Computed values

* Ag5Se2Cl (space group C2/m), +2.4% biaxial strain in the (001) plane, other dimensions held: vdW-DF-C09 hole eff. mass (directional harmonic avg.) 0.750 m_e
* Ni4Pt5Cu (space group P4/mmm): hybrid DFT (HSE06) (remark: doubtful: it includes the strain energy of another functional's geometry) enthalpy of formation -0.3 eV per atom
* Ir₃CuAl₆ (space group P3m1), +1% biaxial strain in the (0001) plane: DFT-PBEsol atomic volume 16 A^3/atom
* Ti₃Cr₅ (space group Im-3m): DFT-PBEsol (remark: doubtful) density of states within about 0.2 eV of the Fermi energy 1.412 states/eV per atom, electron spin polarization in an energy window around EF -27.40 %, maximum local spin moment 0.616 μB
* C₁₄H₈S₂ (space group P2₁/c), on the lattice of C14H8Se2: rVV10 computed electronic band gap 2.6 eV; vs observed: unstrained C14H8S2 (P21/c): optical gap 3.25 eV (powder, absorption edge in diffuse reflectance)
* TiNiGe (space group P-62m), +1.6% biaxial strain in the (10-10) plane: DFT-PBEsol atomic volume 14 A^3/atom
* C34H42N6NiS4 (space group P-1): PET-OMAD-S+D3(BJ) (machine-learned potential) softest optical mode frequency at q = 0 (negative if unstable) 26.51 cm-1
* Au₃RuF₇ (space group Imm2): hybrid DFT (HSE06) computed electronic band gap 0.0 eV
* Lu₃Sc₃P₂As₃Sb (space group Cm): PET-MAD-S 1.6 (machine-learned potential) enthalpy of formation -1.6 eV per atom
* C20H17ClN2O4 (space group P1): r2SCAN+D3(BJ) (remark: doubtful) hole eff. mass (directional harmonic avg.) 6.459 m_e
* C₁₂H₁₄N₂O₂Se₄ (space group P2₁/c): rVV10 hole eff. mass (directional harmonic avg.) 2.885 m_e, GH 3.97 GPa, modulus of elasticity (Hill average) 10.81 GPa, Poisson's ratio νH in the Hill approximation 0.360
* Mg₄La₂PtCd (space group Amm2): DFT (r2SCAN) Debye characteristic temperature from elastic data 234.7 K
* MnCr₂SiSe₆ (space group R3): MACE-MPA-0 (machine-learned potential) atomic volume 20 A^3/atom
* HfMnGaC (space group P-6m2), spins ferromagnetic: DFT-PBEsol atomic volume 13 A^3/atom
* YbIrIn5 (space group P4/mmm): v2-sregTM (remark: 4f levels left out) computed electronic band gap 0.0 eV
* CaLaSe₂ (space group P4/mmm): DFT-PBEsol Debye characteristic temperature from elastic data 291.4 K
* FeCoB₂ (space group Amm2), +2% biaxial strain in the (100) plane: optB86b-vdW magnetic moment per atom 0.2 Bohr magnetons per atom
* Nb₂NiCo₃ (space group R-3m): DFT (r2SCAN) density of states within about 0.2 eV of the Fermi energy 1.333 states/eV per atom
* Ta₃Nb₂CrC₆ (space group P3m1): DFT-PBEsol density of states within about 0.4 eV of the Fermi energy 0.399 states/eV per atom, electron spin polarization in an energy window around EF 15.24 %, maximum local spin moment 1.714 μB
* Sr₃Sb₂O₈ (space group R-3m), +2% biaxial strain in the (0001) plane, other dimensions held: DFT (r2SCAN) hole eff. mass (directional harmonic avg.) 2.976 m_e, E_strain 5.439 meV/atom, average in-plane normal stress (+ tensile, − compressive) 2.940 GPa
* Li₈SnGeO₈ (space group Amm2): mBJ computed electronic band gap 5.2 eV
* Hf₃PtSe₈ (space group P-3m1): rev-vdW-DF2 enthalpy of formation -1.1 eV per atom
* LaTlSe₂ (space group R-3m): DFT-PBEsol static dielectric constant κ 21
* Na₂AlGaSSe₃ (space group P1): MACE-MPA-0 (machine-learned potential) atomic volume 26 A^3/atom
* Zn₄SnSiO₈ (space group P3m1): SevenNet-l3i5+D3(BJ) (machine-learned potential) atomic volume 12 A^3/atom
* ZrTi₃Si₃Ge (space group Pm): DFT (LDA) (remark: doubtful: it includes the strain energy of another functional's geometry) enthalpy of formation -0.8 eV per atom
* RuCo (space group Pmma), on the lattice of RuIr: BLYP density of states within about 0.2 eV of the Fermi energy 1.435 states/eV per atom, average band velocity magnitude at EF 2.669 10⁵ m/s, electron spin polarization in an energy window around EF -4.54 %, maximum local spin moment 1.406 μB
* MnNiV₂O₇ (space group C2), -4.5% uniaxial strain along [001]: PBE0 (remark: not the ground state) magnetic moment per atom 0.6 Bohr magnetons per atom
* UNTe (space group P4/nmm): r2SCAN+D3(BJ) atomic volume 20 A^3/atom; vs observed: volume 19.16 Å³/atom (diffraction)
* 4Ha-niobium diselenide: DFT (LDA) (remark: doubtful: it includes the strain energy of another functional's geometry) enthalpy of formation -0.9 eV per atom
* CuInSn₂O₆ (space group R3), +2% uniaxial strain along [11-20], other dimensions held: OFR2 (remark: doubtful: the average over energy may be far from the value at the Fermi level itself, and can even change the other way) density of states within about 0.2 eV of the Fermi energy 0.717 states/eV per atom
* Co3Pt3Cu (space group Cm), +6.75% shear strain between [001] and [010]: DFT-PBEsol computed electronic band gap 0.0 eV